We ran r2SCAN meta-GGA on Al5PtTi (space group P4/mmm) and found that its cell parameter a is 4.157 angstrom, its cell parameter along the c axis is 6.603 angstrom, its ρ is 5.498 g/cc and its average distance from each atom to its closest neighbor is 2.601 angstrom.
We ran DFT (PBEsol) on silver bismuth telluride (space group R-3m) and found that its cell parameter a is 4.350 angstrom, its cell parameter along the c axis is 20.59 angstrom, its ρ is 8.443 g/cc and its average distance from each atom to its closest neighbor is 2.998 angstrom. As measured, AgBiTe2 (room-temperature phase, hexagonal) has a density of 8.3 g/cm³ (298 K, not thermodynamically stable, X-ray).
We ran HSE06+D3 on ScSeCl (space group Pmmn) and found that its cell parameter a is 3.748 angstrom, its unit-cell edge length b is 5.353 angstrom, its cell parameter along the c axis is 7.581 angstrom, its ρ is 3.479 g/cc, its average distance from each atom to its closest neighbor is 2.565 angstrom and its average distance between Se and its 4 nearest neighbours is 2.690 angstrom.
We ran r2SCAN meta-GGA on Li5HF4 (space group R-3m) (biaxially strained by +2% in the (0001) plane) and found that its cell parameter a is 2.879 angstrom, its cell parameter along the c axis is 34.47 angstrom, its ρ is 2.248 g/cc, its average distance from each atom to its closest neighbor is 2.019 angstrom, its shortest F nearest-neighbour distance is 2.016 angstrom and its longest F bond length in the first coordination shell is 2.017 angstrom.
We ran r2SCAN meta-GGA on TiGeSi (space group C2/c) and found that its cell parameter a is 4.901 angstrom, its unit-cell edge length b is 8.438 angstrom, its cell parameter along the c axis is 4.962 angstrom, its ρ is 5.521 g/cc, its average distance from each atom to its closest neighbor is 2.572 angstrom and its β (conventional cell) is 119.4 °.
We ran r2SCAN meta-GGA on Zr4NiCo (space group I422) and found that its cell parameter a is 6.384 angstrom, its cell parameter along the c axis is 5.367 angstrom, its ρ is 7.325 g/cc, its average distance from each atom to its closest neighbor is 2.714 angstrom and its average distance between Ni and its 10 nearest neighbours is 2.720 angstrom.
We ran r2SCAN meta-GGA on Ir5Ni (space group P4/mmm) (-2% biaxial strain in the (110) plane) and found that its cell parameter a is 2.705 angstrom, its cell parameter along the c axis is 10.90 angstrom, its ρ is 21.24 g/cc, its average distance from each atom to its closest neighbor is 2.588 angstrom, its shortest Ni nearest-neighbour distance is 2.518 angstrom and its longest Ni bond length in the first coordination shell is 2.705 angstrom.
We ran r2SCAN meta-GGA on In2NP (space group P3m1) (biaxially strained by -1.5% in the (0001) plane) and found that its cell parameter a is 3.794 angstrom, its cell parameter along the c axis is 12.78 angstrom, its ρ is 5.724 g/cc, its average distance from each atom to its closest neighbor is 2.286 angstrom, its shortest N nearest-neighbour distance is 2.159 angstrom and its longest N bond length in the first coordination shell is 2.266 angstrom.
We ran r2SCAN meta-GGA on TiSc4O8 (space group C2/m) (biaxially strained by -0.75% in the (010) plane) and found that its cell parameter a is 11.88 angstrom, its unit-cell edge length b is 3.120 angstrom, its cell parameter along the c axis is 10.05 angstrom, its ρ is 3.777 g/cc, its average distance from each atom to its closest neighbor is 1.990 angstrom and its shortest O nearest-neighbour distance is 1.965 angstrom.
When In5NP4 (space group R3m) is calculated with r2SCAN meta-GGA, the cell parameter a is 4.056 angstrom, the cell parameter along the c axis is 49.77 angstrom, the ρ is 5.003 g/cc and the average distance from each atom to its closest neighbor is 2.436 angstrom.
When strontium hexafluorogermanate (space group Fm-3m) (biaxially strained by -1.2% in the (111) plane) is calculated with r2SCAN meta-GGA, the cell parameter a is 8.397 angstrom, the ρ is 3.078 g/cc, the average distance from each atom to its closest neighbor is 1.873 angstrom, the shortest F nearest-neighbour distance is 1.798 angstrom, the longest F bond length in the first coordination shell is 1.798 angstrom and the ε⊥ (normal to the (111) plane) is 1.875 %.
We ran r2SCAN meta-GGA on Al2AgPd (space group P4/mmm) and found that its cell parameter a is 3.056 angstrom, its cell parameter along the c axis is 6.473 angstrom, its ρ is 7.367 g/cc and its average distance from each atom to its closest neighbor is 2.666 angstrom.
We ran r2SCAN meta-GGA on cubic BaFeO3 (space group Pm-3m) (-1.2% biaxial strain in the (111) plane) and found that its cell parameter a is 3.916 angstrom, its ρ is 6.672 g/cc, its average distance from each atom to its closest neighbor is 2.117 angstrom, its shortest Fe nearest-neighbour distance is 1.958 angstrom, its longest Fe bond length in the first coordination shell is 1.958 angstrom and its ε⊥ (normal to the (111) plane) is 0.598 %. In the lab, unstrained BaFeO3 (cubic perovskite, Pm-3m) shows a = 3.97 Å (powder). In the lab, unstrained BaFeO3 (perovskite type) shows a density of 6.303 g/cm³ (X-ray cell volume).
When WTiCrN3 (space group P3m1) is calculated with r2SCAN meta-GGA, the cell parameter a is 2.817 angstrom, the cell parameter along the c axis is 8.140 angstrom, the ρ is 9.666 g/cc and the average distance from each atom to its closest neighbor is 2.088 angstrom.
We ran r2SCAN meta-GGA on ZnBeSeTe (space group Pmm2) (+3.6% [001] uniaxial strain) and found that its cell parameter a is 3.935 angstrom, its unit-cell edge length b is 3.962 angstrom, its cell parameter along the c axis is 5.889 angstrom, its ρ is 5.081 g/cc, its average distance from each atom to its closest neighbor is 2.395 angstrom and its shortest Te nearest-neighbour distance is 2.452 angstrom.
We ran r2SCAN meta-GGA on wurtzite CdS (space group P63mc) (at 3 GPa) and found that its cell parameter a is 4.105 angstrom, its cell parameter along the c axis is 6.677 angstrom, its ρ is 4.923 g/cc, its average distance from each atom to its closest neighbor is 2.509 angstrom, its shortest Cd nearest-neighbour distance is 2.509 angstrom and its longest Cd bond length in the first coordination shell is 2.514 angstrom. In experiments on CdS (P63mc) at ambient pressure, the density is 4.8 g/cm³ (Ag-activated scintillator). In experiments on CdS (wurtzite, P63mc) at ambient pressure, a = 4.135, c = 6.712 Å (298 K, X-ray diffraction).